AlIn3PAs3 (Pm, monoclinic), at 4.5 GPa by PBE => unit cell dimension a 5.852 angstrom, b-axis lattice constant 4.152 angstrom, c lattice constant 8.299 angstrom, ρ_calc 5.165 g/cm3, average distance from each atom to its closest neighbor 2.479 angstrom, shortest P nearest-neighbour distance 2.347 angstrom
AsSbSe3 (R3m, rhombohedral) by LDA => arithmetic mean of the Voigt and Reuss shear moduli 32.61 GPa, modulus of elasticity (Hill average) 80.32 GPa, elastic modulus C11 115.4 GPa, elastic modulus C12 30.28 GPa, elastic modulus C13 30.98 GPa, elastic modulus C33 57.33 GPa
Mo2STe3 (Imm2, orthorhombic), +0.5% biaxial strain in the (010) plane by optB88-vdW => CBM effective mass 0.66 m_e
dimolybdenum nitride (Mo2N) (R-3m, rhombohedral), +0.75% uniaxial strain along [0001] by LDA => DOS within ~0.2 eV of E_F 0.564 states/eV per atom, average v_F 4.121 10⁵ m/s
boron phosphide (BP) (P-6m2, hexagonal) by PBE => volume 10.4 Å^3/atom; vs experiment: BP (F-43m): volume = 11.68 Å³/atom (diffraction)
CaFeCoBi2 (I-4m2, tetragonal) by PBEsol => DOS within ~0.2 eV of E_F 0.883 states/eV per atom, spin polarization P close to the Fermi level -57.65 %, largest local spin magnetic moment μ_spin 2.794 μ_B
Sb2STe2 (R3m, rhombohedral) by SevenNet-0+D3(BJ) (machine-learned potential) => volume 28.9 Å^3/atom
Zr3GeO8 (Amm2) by LDA (remark: doubtful: it includes the strain energy of another functional's geometry) => formation energy -3.28 eV atom⁻¹
MgZn3O4 (Amm2, orthorhombic), -2% uniaxial strain along [010] by WC => volume 12.2 Å^3/atom
In4P2AsSb (R3m, rhombohedral), +0.8% biaxial strain in the (0001) plane by PBE+D3 => total energy per atom referenced to zero strain 1.232 meV/atom, mean biaxial stress (tension positive) 0.830 GPa
Hf2Ti2CrN5 (I4mm, tetragonal) by PBEsol => DOS within ~0.2 eV of E_F 0.372 states/eV per atom, spin polarization P close to the Fermi level -12.92 %, largest local spin magnetic moment μ_spin 2.324 μ_B
MgLu4Pd2Zn (R-3m, rhombohedral) by WC => theoretical band gap 0.00 eV
LaLuO3 (P3m1) by MACE-MPA-0 (machine-learned potential) => elastic modulus C11 169.3 GPa, elastic modulus C12 150.2 GPa, elastic modulus C13 74.78 GPa, elastic modulus C33 147.1 GPa, elastic modulus C44 49.54 GPa
dipotassium sodium hexafluoroaluminate (K2NaAlF6) (Fm-3m, cubic) by PET-MAD-S 1.6 (machine-learned potential) => volume 13.2 Å^3/atom; vs experiment: volume = 13.36 Å³/atom (diffraction)
Li3Ga (Fm-3m), +0.5% uniaxial strain along [111] by MACE-MPA-0 (machine-learned potential) => total energy per atom referenced to zero strain 0.072 meV/atom, axial stress under uniaxial loading (tensile positive) 0.281 GPa
Mg2SSe (R-3m, rhombohedral), +2.4% biaxial strain in the (11-20) plane by PBEsol+D3(BJ) => theoretical E_g^dir 2.498 eV